Simulation summary

## C4GePb5 [P3m1]
PET-OMAD-S (machine-learned potential) results
remark: without LO-TO splitting
highest optical phonon frequency at Γ: 531 cm-1

## PbS4Sc2 [Pnma], +3% strain along [001], no Poisson relaxation
PBE results
calculated E_gap: 1.7 eV

## FeNiPt2 [P4/mmm]
PBEsol results
formation enthalpy: -0.2 eV atom⁻¹

## Mo3N4Ta [P2/m]
r²SCAN results
calculated E_gap: 0.0 eV

## C2HfSi [P3m1]
PET-OMat-S (machine-learned potential) results
remark: without LO-TO splitting
highest optical phonon frequency at Γ: 842 cm-1

## Co3GePtS2 [R-3m]
LDA results
magnetization M: 0.2 μB/atom

## monoclinic indium(II) selenide
SevenNet-0+D3(BJ) (machine-learned potential) results
remark: doubtful: it relaxed to a cell whose proportions differ from the given one's by over 8%
cell volume per atom: 25 Å³/atom

## InAl3N4 [P3m1]
PBE results
remark: without LO-TO splitting
highest optical phonon frequency at Γ: 793 cm-1

## InSn [P63/mmc]
PET-OMat-S (machine-learned potential) results
remark: doubtful: it relaxed to a cell whose proportions differ from the given one's by over 8%
elastic constant C44: 17.71 GPa
VRH Poisson's ratio: 0.355
polycrystalline P-wave velocity: 2.978 km s⁻¹
shear sound speed (polycrystalline): 1.411 km s⁻¹
Debye temperature Θ_D from the average sound velocity: 152.5 K

## AlB2GaN4 [P-6m2]
PBE+D3(BJ) results
calculated E_gap: 2.0 eV

## cubic GeTe [Fm-3m]
r²SCAN results
bulk modulus: 52 GPa
observed: GeTe (R3m): bulk modulus 35 GPa (synchrotron powder XRD in a diamond anvil cell)

## Al2GeSiY2 [C2/m]
PBE results
cell volume per atom: 20 Å³/atom

## Pt3SSe5 [P3m1], ε_biax = +3% in the (0001) plane, all other strains zero
PBEsol results
N(E) within ~0.2 eV of E_F: 0.231 states/eV per atom

## Fe3Pt [P4/mmm]
WC results
magnetization M: 2.1 μB/atom
observed: Fe3Pt (Cu3Au type, Pm-3m): saturation moment per atom 2.24 μB (0 K, ordered state)

## CoLa3O8Pb [Cmcm]
PBE+U results
cell volume per atom: 16 Å³/atom

## BaO6Ru2Sr [P4/mmm], ε_biax = -4.5% in the (001) plane, all other strains zero
SevenNet-l3i5 (machine-learned potential) results
strain energy: 65.53 meV atom⁻¹
half-trace of the in-plane stress tensor (compression negative): -19.29 GPa

## LiAlO2 (lithium aluminium oxide) [P3m1]
LDA results
cell volume per atom: 9 Å³/atom
observed: LiAlO2 (P41212): volume 10.52 Å³/atom (diffraction)

## RbS2Y [R-3m], -1% (11-20) biaxial strain
PBE results
remark: without LO-TO splitting
highest optical phonon frequency at Γ: 266 cm-1

## ordered Sn0.5Si0.5O2 [P2], -1% axial strain in the [010] direction
r²SCAN results
calculated minimum vertical band gap: 2.847 eV

## ZrO2 (zirconium(IV) oxide) [P42/nmc], -4.5% (100) biaxial strain
PET-MAD-S 1.6 (machine-learned potential) results
cell volume per atom: 11 Å³/atom
observed: unstrained ZrO2 (P42/nmc): volume 11.13 Å³/atom (diffraction)

## AgIO4 [I-42m]
LDA results
remark: doubtful: the gap is so narrow that the bands may be crossed or inverted
calculated minimum vertical band gap: 0.766 eV

## Sb4S3SeTe2, sheet, +4% uniaxial strain along a shortest lattice vector, other dimensions held
PET-OMat-S (machine-learned potential) results
strain energy: 8.208 meV atom⁻¹
uniaxial stress as force per unit width (positive for tension): 2.174 N/m

## ordered Al0.75Ga0.25P [P-43m]
PBE results
shear modulus (VRH average): 48.03 GPa
Hill Young's modulus E_H: 120.4 GPa
elastic constant C11: 125.4 GPa
elastic constant C12: 59.11 GPa
elastic constant C44: 61.57 GPa

## ordered ZrS1.75Se0.25 [R3m]
PBE results
elastic constant C13: 17.69 GPa
elastic constant C33: 84.69 GPa
elastic constant C44: 24.14 GPa
VRH Poisson's ratio: 0.225
polycrystalline P-wave velocity: 4.406 km s⁻¹
shear sound speed (polycrystalline): 2.623 km s⁻¹

## B2 ErZn, -1% axial strain in the [110] direction
r2SCAN+D4 results
cell volume per atom: 22 Å³/atom

## PtPb2 [P-3m1], on the lattice of PtSb2
PBE+D3(BJ) results
calculated E_gap: 0.0 eV

## C3Ga3In [P-6m2]
PBEsol results
formation enthalpy: 0.7 eV atom⁻¹

## orthorhombic dinickel germanide
PBEsol results
remark: doubtful: it includes the strain energy of another functional's geometry
formation enthalpy: -0.4 eV atom⁻¹
observed: formation enthalpy -110.1 kJ/mol

## As2Cd2Sr [P-3m1], +2% axial strain in the [1-100] direction
optB88-vdW results
remark: doubtful: the differences between the cells may be largely numerical noise or rounding
softest optical mode frequency at q = 0 (negative if unstable): 56.24 cm-1

## AlCa2NbO6 [P4/mmm]
PW91 results
remark: doubtful
electron effective mass: 0.38 m_0

## PbTe3Tl4 [I4/mcm], +1.5% (001) biaxial strain
PET-MAD-S 1.6 (machine-learned potential) results
cell volume per atom: 34 Å³/atom
observed: unstrained PbTe3Tl4 (I4/mcm): volume 31.96 Å³/atom (diffraction)

## Mn6IrNiN2 [Fm-3m]
PBE+rVV10L results
calculated E_gap: 0.0 eV